Simulation summary

HISS predicts that HgZn2SeTe2 in Imm2 (-0.5% uniaxial strain along [010]) has a theoretical direct band gap of 1.465 eV, an energy relative to the unstrained structure of 0.147 meV atom⁻¹ and a uniaxial tensile stress (negative in compression) of -0.331 GPa. ωB97X predicts that ZnSiN2 in R3m (-1% biaxial strain in the (10-10) plane) has a theoretical direct band gap of 7.317 eV. HSE06 gives CdPb3Se3Te in R3m, #160 a theoretical direct band gap of 1.973 eV. In the lab, unstrained Te (hexagonal, P3121) shows a band gap of 0.33 eV. HSE03 gives Te (tellurium) in P3121, #152 ([0001]–[1-100] shear strain: +1.5%) a theoretical direct band gap of 0.762 eV, an energy relative to the unstrained structure of 0.652 meV atom⁻¹ and a shear stress σs of 0.426 GPa. MS0 predicts that HfZrN2O in I4mm (at 3 GPa) has a theoretical direct band gap of 2.491 eV. DD-r2SCANH predicts that HfSnO4 in P21/m has a theoretical direct band gap of 5.237 eV. HSE06 gives In2AlP3 in Cmc21 a theoretical direct band gap of 2.256 eV. HLE17 predicts that Ba2SrAl2As4 in C2/m has a theoretical direct band gap of 0.843 eV. r2SCANh gives Be3Zn2SeTe4 in R3m (-0.75% uniaxial strain along [11-20]) a theoretical direct band gap of 2.244 eV. rVV10 gives ZrSn2S4Se2 in P3m1 (+3% uniaxial strain along [11-20], other dimensions held) a theoretical direct band gap of 0.856 eV. HSEsol gives HfZrSi2O8 in I-4 (+2.4% biaxial strain in the (001) plane) a theoretical direct band gap of 5.952 eV. Experiment gives unstrained SnO2 (rutile, P42/mnm) a band gap of 3.7 eV (0 K). HSE06 predicts that rutile tin(IV) oxide ([001]–[110] shear strain: +4.5%) has a theoretical direct band gap of 2.775 eV. When TaIrSn (F-43m) is measured, the smallest direct gap is 2.4 eV (powder, diffuse reflectance). HSE06 predicts that TaIrSn in F-43m has a theoretical direct band gap of 2.353 eV, a hole effective mass (harmonic mean over directions) of 0.644 m₀, an arithmetic mean of the Voigt and Reuss shear moduli of 89.71 GPa, an E_Hill of 234.8 GPa, an elastic tensor component C11 of 312.3 GPa and an elastic tensor component C12 of 150.3 GPa. RS-DDH gives pyrite-type zinc dioxide a theoretical direct band gap of 5.580 eV. N12 predicts that Ba5Sb2OTe in P4/mmm, #123 has a theoretical direct band gap of 0.429 eV. HSE06 gives KHS (potassium sulfhydrate) in P21/m, #11 (under biaxial strain of +2.4% in the (001) plane) a theoretical direct band gap of 4.270 eV. Measurements on unstrained SiO2 (P42/mnm) find an optical gap of 8.75 eV (single crystal, 290 K, optical absorption threshold). HISS gives SiO2 (silicon(IV) oxide) in P21/c, #14 (under biaxial strain of -0.8% in the (001) plane) a theoretical direct band gap of 8.616 eV. BLYP predicts that Cs2FeCdC6N6 in Fm-3m has a theoretical direct band gap of 4.072 eV. LDA predicts that K2H2Te in C2/c, #15 has a theoretical direct band gap of 3.333 eV. PBEsol gives SrIr2P2 in P3221, #154 a theoretical direct band gap of 0.374 eV. Experimentally, unstrained BeO (P63mc) has a band gap of 10.4 eV. DD-PBE0 predicts that BeO in P42/mnm (+2.4% biaxial strain in the (001) plane) has a theoretical direct band gap of 10.31 eV. HSE06 predicts that Sc5InN6 in Pmmm, #47 has a theoretical direct band gap of 1.492 eV. HSE06 predicts that Ga4BP5 in R3m, #160 has a theoretical direct band gap of 1.416 eV and a hole effective mass (harmonic mean over directions) of 0.237 m₀. PBEsol gives Zn2STe in P-4m2, #115 (-1.6% [001] uniaxial strain) a theoretical direct band gap of 0.914 eV.